Calculations on a two-dimensional crystal of Cl₃Cr with DFT-HSE06 yield a net magnetization of 0.75 μ_B/atom.

Calculations on CdS₂Zn [P3m1] with PET-OMAD-S+D3(BJ) (machine-learned potential) yield a lowest zone-center optical phonon frequency (negative if imaginary) of 49.23 cm^-1.

Calculations on L12 Ni₃Pt with DFT-PBE yield a C12 of 165.0 GPa, a C44 of 121.7 GPa, a highest spin moment of any atom of 0.719 Bohr magnetons, an isotropic Poisson ratio (VRH) of 0.306, a speed of sound (longitudinal, polycrystalline) of 5.075 km/s and a transverse wave speed c_T in a polycrystalline solid of 2.682 km/s.

Calculations on RhSn [P213] (+1% uniaxial strain along [110]) with DFT-PBEsol (remark: doubtful: the pseudopotential, basis or grid may have caused an error) yield a V/N of 17.9 A^3/atom. In experiments on unstrained RhSn (P213), the volume is 16.92 Å³/atom (diffraction).

With DFT-r2SCAN, we obtain for Cu₂Rh [P3̄m1] (remark: doubtful) an average electron speed at the Fermi level of 3.937 10⁵ m/s.

With vdW-DF2, we obtain for AgCo [R-3m] (on the lattice of RhCo) a net magnetization of 0.79 μ_B/atom.

With PET-OMat-S (machine-learned potential), we obtain for BiFeI [Pmn2₁] (-0.75% uniaxial deformation along [001]) a V/N of 24.5 A^3/atom.

Calculations on Co2TaO4 [Imma] with HSE03 yield a net magnetization of 0.71 μ_B/atom.

With MACE-MPA-0 (machine-learned potential), we obtain for HfSnTe₄ [I4̄] a formation enthalpy of -0.30 eV/atom.

With HSE06@PBE, we obtain for proustite Ag₃AsS₃ a calculated smallest direct gap of 2.320 eV. As measured, Ag3AsS3 (R3c) has a smallest direct gap of 2.17 eV (optical absorption).

Calculations on Cd₄SeSnTe₄ [P4mm] (fixed Pb₄SnSeTe₄ cell) with LAK (remark: doubtful) yield a density of states N(E) averaged over approximately E_F ± 0.2 eV of 0.373 states/eV per atom.

With PBEsol+D3(BJ), we obtain for Ga₂InSb₃ [P3m1] a V/N of 29.5 A^3/atom.

With DFT-PBEsol, we obtain for Co₂Cu₂Ni [Imm2] (ε_biax = -0.5% in the (010) plane) a net magnetization of 0.76 μ_B/atom.

Calculations on a two-dimensional crystal of Bi₂Te₃ (ε_biax = +2% in plane) with PW91 yield an E_vac − E_VBM of 5.54 eV.

With PBE+D3(BJ), we obtain for BaO [P4/nmm] (fixed PbO cell) an average electron effective mass of 0.46 m_0. Experimentally, unstrained BaO (phase not stated) has an electron mass of 0.59 m_e (600 K, Hall mobility).

Calculations on Hf₃SiZr₄ [Pmm2] with DFT (LDA) (remark: doubtful: it includes the strain energy of another functional's geometry) yield a formation enthalpy of -0.08 eV/atom.

Calculations on AsHLiO₁₀P₃ [C2] with HSEsol yield a calculated smallest direct gap of 5.899 eV.

With PBE+U, we obtain for Ho₃Mn₂O₇ [Cmcm] a formation enthalpy of -3.15 eV/atom.

With BLYP, we obtain for Mg14AlSb [P-6m2] (-3.6% biaxial strain in the (10-10) plane) a density of states N(E) averaged over approximately E_F ± 0.4 eV of 0.369 states/eV per atom and an average in-plane stress (σ_xx + σ_yy)/2 (tensile > 0) of -2.695 GPa.

With vdW-DF, we obtain for o-HfO₂ [Pca2₁] (-1.6% uniaxial deformation along [010]) a V/N of 11.6 A^3/atom. Measurements on unstrained HfO2 (P21/c) find a volume of 11.53 Å³/atom (diffraction).

With DFT (LDA), we obtain for BaO₆Ru₂Sr [Amm2] (ε_biax = +1% in the (010) plane) a density of states N(E) averaged over approximately E_F ± 0.2 eV of 0.626 states/eV per atom.

Calculations on FeNi [Pm3̄m] with TPSS yield a density of states N(E) averaged over approximately E_F ± 0.2 eV of 1.442 states/eV per atom, an average electron speed at the Fermi level of 2.654 10⁵ m/s, a spin polarization around the Fermi energy of -79.29 % and a highest spin moment of any atom of 2.826 Bohr magnetons. In the lab, Fe0.5Ni0.5 (alloy, Fm-3m) shows an ordered moment of 2.6 μB (for Fe, neutron diffraction and magnetometry).

Calculations on GdPdRhSi₂ [P4/nmm] with PBE+U yield a V/N of 17.2 A^3/atom.

With DFT-PBE, we obtain for AlIn₂N₄Sc [P3m1] a lowest zone-center optical phonon frequency (negative if imaginary) of 71.34 cm^-1.

With HSE06@PBE, we obtain for NbO₅Ta [Pmn2₁] (+1% uniaxial deformation along [010]) a calculated smallest direct gap of 4.702 eV.

Calculations on Ag₂S [Cmcm] (ε_biax = -1.5% in the (001) plane) with MACE-MPA-0 (machine-learned potential) (remark: doubtful: it relaxed to a cell whose proportions differ from the given one's by over 8%; without LO-TO splitting) yield a maximum zone-center phonon frequency (no LO-TO splitting) of 317 cm^-1.

Calculations on Nb3Al5 [Pmmm] with DFT-PBE (remark: doubtful: it includes the strain energy of another functional's geometry) yield a formation enthalpy of -0.31 eV/atom.

With DFT-HSE06, we obtain for PbFCl-type FLaS a calculated electronic band gap of 2.32 eV. Experimentally, it has a band gap of 2.71 eV (powder, diffuse reflectance).

With DFT-PBE, we obtain for beta-Tl an average electron speed at the Fermi level of 12.12 10⁵ m/s, a G_VRH of 5.57 GPa, an isotropic Young's modulus in the Voigt–Reuss–Hill (VRH) scheme of 15.62 GPa, a C11 of 29.78 GPa, a C12 of 24.56 GPa and a C44 of 9.22 GPa. When Tl (Im-3m) is measured, the C11 is 43 GPa (at 523 K, by inelastic neutron scattering), the C12 is 39 GPa (at 523 K, by inelastic neutron scattering) and the C44 is 12 GPa (at 523 K, by inelastic neutron scattering). When Tl (hexagonal, P63/mmc) is measured, the shear modulus is 2.8 GPa and the Young's modulus is 8.1 GPa.

Calculations on Co₆La₅Mg₁₁ [Cmmm] with DFT-PBE yield an a-axis length of 14.40 Å, a b of 15.05 Å and a c-axis length of 4.483 Å.

With DFT-PBE, we obtain for AlSe₃Y [R3̄c] a V/N of 23.2 A^3/atom.

With DFT-PBE, we obtain for Ge2HfZrO6 [P4/mmm] (remark: doubtful) a directionally averaged hole effective mass (harmonic mean) of 1.640 m_0.